Within r2SCAN, Li6NiSi2 (R-3m) is found to have a net magnetization of 0.00 μB/atom.
CaN2Nb (R-3m) was studied in r2SCAN, where its net magnetization equals 0.00 μB/atom.
Within r2SCAN, MgO2Ti (R3m) (temperature: 300) is found to have a highest principal lattice thermal conductivity (LTC) at room temperature from an r2SCAN phonon BTE calculation of 52.20 W/mK, a minimum principal component of κ_ph(300 K) from the BTE at the r²SCAN level of 28.33 W/mK, a ratio of κ_L in the most conductive direction to that in the least conductive at room temperature (Boltzmann transport, r²SCAN) of 1.84, a κ_L (avg., isotopically pure, 300 K, r2SCAN-BTE) of 52.69 W/mK, a ⟨Γ/ω⟩ (phonon BTE, r2SCAN, 300 K) of 0.4 % and a MFP below which phonons contribute 50% of κ_lat at room temperature (r²SCAN, BTE) of 33.9 nm.
Within BEEF-vdW, SbSnYb (Cmcm) is found to have a D_calc of 8.31 g/cm3 and a Fermi-level density of states of 0.75 per eV per atom.
Within r2SCAN, NbO6RbW (P2_12_12_1) is found to have a formation energy of -2.46 eV/atom.
Ba2CaO6Te (Fm-3m) was studied in r2SCAN, where its V/N equals 14.9 Å³/atom.
La2LuTh (P-3m1) was studied in PBEsol, where its room-temperature resistivity equals 61.1 μΩ-cm.
Within r2SCAN, Gd2H4IrPt (Amm2) is found to have a V/N of 12.7 Å³/atom.
Within HSE06+D3, ClLuTe (Cmcm) is found to have a calculated minimum direct band gap of 2.20 eV, a D_calc of 6.47 g/cm3 and a decomposition energy ΔE_d (compound minus competing phases) of 36 meV/atom.
Within PBEsol, AlNaO4Si (I-4) is found to have a maximum thickness-shear electromechanical coupling coefficient k² of 8.1 %, a maximum effective transverse piezoelectric coefficient e31,f of 0.54 C/m2 and a max. harvester FoM e31,f²/ε of 4.9 GPa.
Within r²SCAN, of the electrons alone, at long wavelengths, CsP3Zn4 (P4/mmm) is found to have a n of 2.930 and a double refraction of 0.558.
Tl2BiF5 (C2) was studied in r2SCAN, where its D_calc equals 7.75 g/cm3, its decomposition energy ΔE_d (compound minus competing phases) equals 48 meV/atom and its atomisation energy per atom equals 3.57 eV/atom.
AlGeTe (R-3m) was studied in r²SCAN+rVV10, where its m_e* equals 0.10 m₀.
Cu2SbSe4Zn (I-42m) was studied in r2SCAN, where its formation energy equals -0.32 eV/atom.
Al2Au2Mg (P-3m1) was studied in r2SCAN, where its V/N equals 18.1 Å³/atom.
2H-WSe2 (P63/mmc) was studied in r2SCAN, where its ε_∞ equals 11.73.
LaSb2O4Cl (P4/mmm) was studied in r2SCAN, where its V/N equals 16.7 Å³/atom.
HfO6Sb2 (P3) was studied in r2SCAN, where its calculated Kane energy E_P of the lowest direct interband transition equals 1.25 eV.
Within G0W0 from r²SCAN, Na3PO2S2 (Cm) (start: r²SCAN) is found to have a lowest direct E_g^QP (G0W0 from r2SCAN) of 6.58 eV and a minimum direct gap minus fundamental gap from G0W0 on top of r2SCAN of 0.59 eV.
cinnabar (mercuric sulfide) was studied in HSE06 with spin-orbit coupling, where its calculated band-gap energy equals 2.20 eV. As measured, it has a band gap of 2.0 eV (α (cinnabar, hexagonal)).
Within r2SCAN, sodium pertechnetate (I-42m) (remark: without LO-TO splitting) is found to have a highest optical phonon frequency at Γ of 945 cm^-1.
Ca2IP (R-3m) was studied in r²SCAN+rVV10, where its m_e* equals 0.47 m₀.
CuNbO3 (R3c) was studied in HSE06, where its calculated band-gap energy equals 1.80 eV. Measurements on CuNbO3 (monoclinic, C2/m) find a band gap of 2.0 eV.
I2LaSiY (C2/m) was studied in r²SCAN+rVV10, where its D_calc equals 5.19 g/cm3, its decomposition energy ΔE_d (compound minus competing phases) equals 101 meV/atom, its atomisation energy per atom equals 4.55 eV/atom and its Fermi-level density of states equals 0.53 per eV per atom.
PS6SbSn2 (Cmc2_1) was studied in r²SCAN+rVV10, where its V/N equals 24.9 Å³/atom.
Cu2Sr (P6/mmm) was studied in r2SCAN, where its D_calc equals 5.40 g/cm3, its atomisation energy per atom equals 3.23 eV/atom and its Fermi-level density of states equals 0.381 per eV per atom.
wolframite-type magnesium tungsten oxide was studied in r²SCAN, of the electrons alone, at long wavelengths, where its n equals 2.025 and its double refraction equals 0.211. When it is measured, the refractive index is 2.016 (at 1064 nm, middle principal value, prisms).
Within r2SCAN, Al2Li4Ti (I4/mmm) is found to have a net magnetization of 0.00 μB/atom.
CdHNaO2 (Cmcm) was studied in HSE06, where its calculated band-gap energy equals 1.71 eV.
Within r²SCAN+rVV10, from the optical spectrum, BiLi2Sn (P4/mmm) is found to have a plasma frequency of the Drude term of 7.42 eV.
beta-Ga2O3 (C2/m) was studied in HSE06, where its calculated band-gap energy equals 4.17 eV. Experimentally, it has a band gap of 4.9 eV (monoclinic).
Within r²SCAN+rVV10, As3ClHg2 (C2/c) (remark: without LO-TO splitting) is found to have a highest optical phonon frequency at Γ of 265 cm^-1.